Calculated properties

With PBEsol, we obtain for Hf2Zr3S10 (I4/mmm) a volume of 19.6 Å³ per atom.
Calculations on CoSe (P6₃/mmc) with PBEsol yield a volume of 13.9 Å³ per atom. Measurements on CoSe (P63/mmc) find a volume of 15.12 Å³/atom (diffraction).